Simulation summary

Crystal  Symmetry  System  expt.  Method  Remark  Result
Heusler MgNi2Sn  -  -  a = 6.097 Å (D0_3)  DFT-PBE  -  unit-cell edge length a 6.179 Å; mass per unit volume 7.331 g/cm3; average nearest-neighbour interatomic distance 2.676 Å; shortest interatomic distance 2.676 Å
Ti2NbN3  I4/mmm  -  -  PET-OMat-S (machine-learned potential)  -  elastic constant C44 99.08 GPa
TaW2Si6  C2/m  (100) surface, 11.9 Å film  -  DFT-r2SCAN  -  surface formation energy 2.42 J m⁻²
FeB-type TiSi  Pnma  V substituting for Ti, 25% V  -  DFT-PBE  -  density of electronic states g(E) within roughly 0.4 eV on either side of the Fermi level 0.534 states/eV per atom
β-lithium aluminide  -  In(Li) defect, 1 in 16  -  DFT-PBE  -  substitution energy E_sub 1.23 eV
(100)-oriented ScAu2 surface  I4/mmm  5.3 Å film  -  DFT-r2SCAN  doubtful: it includes the strain energy of another functional's geometry  surface formation energy 1.74 J m⁻²
CaCuP  P6_3/mmc  -  -  DFT-r2SCAN  -  formation energy per atom -1.00 eV per atom
NbNiAl2  I-4m2  Hg(Al) defect (site 1 of 2), 1 in 18  -  DFT-r2SCAN  -  density of electronic states g(E) within roughly 0.4 eV on either side of the Fermi level 0.773 states/eV per atom
cesium lead bromide  I4/mcm  neutral V(Pb) defect, 30-atom cell  -  DFT (LDA)  -  average outward displacement of the defect's nearest neighbors -0.118 Å; largest displacement of a host atom 0.794 Å
Ca3Hg3As2P  P-6  -  -  PBE+D3(BJ)  doubtful: it includes the strain energy of another functional's geometry  formation energy per atom -0.63 eV per atom
(001)-oriented zirconium titanate surface  P2/c  10.3 Å film  bulk ZrTiO4 (alloy, Pbcn): band gap = 3.65 eV (diffuse reflectance at room temperature)  HSEsol  -  calculated E_gap 3.85 eV
rock-salt magnesium selenide  -  -  MgSe (zinc blende, F-43m): band gap = 4.05 eV (300 K)  WC  -  calculated E_gap 1.76 eV
silver nitrite  Imm2  atomically thin sheet, 2 layers  -  optB88-vdW  -  VBM depth below vacuum 6.64 eV
HfZr2CN2  Imm2  -  -  PET-OMAD-S (machine-learned potential)  -  Voigt–Reuss–Hill shear modulus 150.6 GPa; polycrystalline Young's modulus (Hill) 372.2 GPa
HfZrCN  P3m1  neutral H(i) defect, 36-atom cell  -  DFT-PBEsol  -  density of electronic states g(E) within roughly 0.4 eV on either side of the Fermi level 0.292 states/eV per atom
(110)-oriented YScInN3 surface  I4mm  9.5 Å film  -  DFT-PBE  -  average nearest-neighbour interatomic distance 2.254 Å; slab thickness between the outermost nuclei 7.199 Å; shortest interatomic distance 2.157 Å
MgInAlO4  R3m  neutral V(Mg) defect, 28-atom cell, from the pure elements  -  MACE-MPA-0 (machine-learned potential)  -  E_f 7.79 eV
(110)-oriented BSbO4 surface  I4_1/amd  6.7 Å film  -  DFT (LDA)  -  CBM depth below vacuum 6.86 eV
(001)-oriented rock-salt lanthanum monoselenide surface  Fm-3m  18.3 Å film  -  DFT-PBE  -  surface formation energy 0.47 J m⁻²
(0001)-oriented α-titanium surface  P6_3/mmc  18.3 Å film  Ti (P63/mmc): mean surface energy = 1.7 J/m²  DFT-PBEsol  -  surface formation energy 2.17 J m⁻²
GeSb2Se2Te2  R3m  sheet, 1 layer  -  PBE+rVV10L  -  calculated E_gap 0.43 eV
NiFe  -  (001) slab, about 9 Å thick ({110} on the underlying cubic axes), with Ru for the outermost Fe  -  DFT (LDA)  -  density of electronic states g(E) within roughly 0.2 eV on either side of the Fermi level 1.548 states/eV per atom; spin polarization near the Fermi level -12.60 %; largest on-site spin moment 2.622 Bohr magnetons
(110)-oriented B3 beryllium sulfide surface  -  10.3 Å film  -  DFT-r2SCAN  -  VBM depth below vacuum 6.77 eV
In2TeSe  R3m  -  -  r2SCAN+D3(BJ)  -  hole effective mass (harmonic mean over directions) 0.200 m₀
L12 AlCu3  -  -  -  DFT-PBEsol  -  Debye characteristic temperature from elastic data 389.4 K
TiTa2Nb2N5  C2/m  -  -  MACE-MPA-0 (machine-learned potential)  -  lowest q = 0 optical phonon frequency ν_opt (minus sign if imaginary) 73.99 cm^-1
Si2GeN4  I-42d  -  -  RPBE  -  calculated E_gap 3.23 eV
Ag2Cu  -  (0001) slab, about 13 Å thick ({111} on the underlying cubic axes)  -  DFT (LDA)  doubtful: the k-mesh, or the interpolation on it, may be too coarse  work function Φ 4.77 eV
MgAg2SiTe4  C2  -  -  DFT-PBEsol  -  atomic volume 30.2 Å³/atom
Li2N2SO5  C2  -  -  DFT (LDA)  doubtful: the cell and its end members may not have kept one structure  mixing enthalpy with respect to R-3c LiNO3 and R-3c LiNS3 78.38 meV atom⁻¹
(10-11)-oriented corundum-type gallium oxide surface  -  8.4 Å film  -  PBE+D3  -  VBM depth below vacuum 7.33 eV
(100)-oriented BeCdSn2P4 surface  I-4  5.7 Å film  -  DFT-r2SCAN  -  calculated direct band gap 1.246 eV